Computed values

At the HSE06@PBE level, CsRbSnF₆ (P3m1) shows a computed band gap of 7.8 eV.
According to r²SCAN, SrPb₃ (Pm3̄m) (remark: doubtful) has a mean Fermi velocity of 5.493 10⁵ m/s.
According to PBEsol, NaBaNbBiO₆ (F4̄3m) has a density of states within about 0.2 eV of the Fermi level of 0.179 states/eV per atom.
At the PBEsol level, TaSbO₅ (Pm) shows a volume of 14 Å³ per atom.
Experimentally, Bi2Te3 (R-3m) has a band gap of 0.13 eV (rhombohedral tetradymite, earlier experiments). According to HSE03, bismuth telluride (Bi₂Te₃) (R3̄m) has a computed band gap of 0.5 eV.
In the lab, unstrained SiC (3C, F-43m) shows a smallest direct gap of 5.8 eV (X5v-X1c critical point transition, assigned with band calculation, reflectivity). At the HSE06@PBE level, 2H-silicon carbide (under biaxial strain of +1.5% in the (101̄0) plane) shows a computed smallest direct gap of 5.004 eV.
According to MACE-MPA-0 (machine-learned potential), NbHfO4 (Cmmm) has a lowest optical phonon at the zone centre (negative if imaginary) of 63.30 cm⁻¹.
At the LDA level, TiW (Cmmm) shows a lattice constant a of 3.117 Å, a lattice constant b of 4.509 Å, a lattice constant c of 4.348 Å, a density of 12.60 g/cm³ and a mean distance to the nearest neighbour of 2.675 Å.
Measurements on unstrained RuO2 (P42/mnm) find a volume of 10.45 Å³/atom (diffraction). According to r²SCAN, RuO2 (P42/mnm) (+2.4% biaxial strain in the (001) plane) has a volume of 11 Å³ per atom.
According to PBEsol, Mg₂ZnO₃ (P3̄m1) (under biaxial strain of +3% in the (0001) plane) (remark: doubtful) has a hole mass (harmonic mean over directions) of 1.614 m_e.
According to SCAN, InAlNSb (R3m) (remark: doubtful) has a mean Fermi velocity of 4.451 10⁵ m/s.
At the r²SCAN level, LiCdVO4 (P4322) shows a computed gap between filled and empty bands at the mesh's k-points, which can be wider than the band gap (0 if under 0.1 eV) of 2.12 eV.
At the PBEsol level, ordered Ge₀.₁Si₀.₉ (I4̄) (remark: without LO-TO splitting) shows a highest zone-center phonon frequency of 502 cm⁻¹.
According to PET-MAD-S 1.6 (machine-learned potential), Cd2Ag3In3 (P-6m2) has a lowest optical phonon at the zone centre (negative if imaginary) of 37.26 cm⁻¹.
According to WC, Ta₃VO₁₀ (Amm2) (remark: doubtful: it includes the strain energy of another functional's geometry) has a formation energy of -2.6 eV per atom.
At the rSCAN level, Li2NbO2 (C2/m) shows a density of states within about 0.4 eV of the Fermi level of 0.188 states/eV per atom.
In experiments on MgCr2S4 (Fd-3m) at ambient pressure, a = 10.09 Å (powder XRD). According to PBE, thiospinel magnesium thiochromite (P = 5 GPa) has a lattice constant a of 10.01 Å, a density of 3.393 g/cm³, a mean distance to the nearest neighbour of 2.385 Å and a mean distance from the Mg site to its 4 nearest neighbours of 2.386 Å.
At the HSEsol level, GaBP₂ (R3m) (under biaxial strain of -3% in the (0001) plane) shows a computed band gap of 0.6 eV.
At the SevenNet-0 (machine-learned potential) level, ordered Sn₀.₂₅Ge₀.₂₅Si₀.₅O₂ (P2/m) shows a formation energy of -2.1 eV per atom.
According to r²SCAN, HfZr₃Ti₂N₆ (Cm) has a formation energy of -1.9 eV per atom.
At the SevenNet-l3i5 (machine-learned potential) level, Lu2AlN3 (P-3m1) (at 3 GPa) shows a volume of 12 Å³ per atom.
As measured, Fe0.5Ni0.5 (alloy, Fm-3m) has an ordered moment of 2.6 μB (for Fe, neutron diffraction and magnetometry). At the LDA level, L10 NiFe shows a density of states within about 0.2 eV of the Fermi level of 0.602 states/eV per atom, a mean Fermi velocity of 4.846 10⁵ m/s, a spin polarisation near the Fermi level of -38.13 % and a largest spin moment on one atom of 2.637 μB.
In experiments on Co3In2S2 (R-3m), the volume is 15.93 Å³/atom (diffraction). According to BLYP, shandite-type Co₃In₂S₂ has a volume of 17 Å³ per atom.
According to PET-OMat-S (machine-learned potential), Ti₂WNiSi₄ (Pm) has a formation energy of -0.4 eV per atom.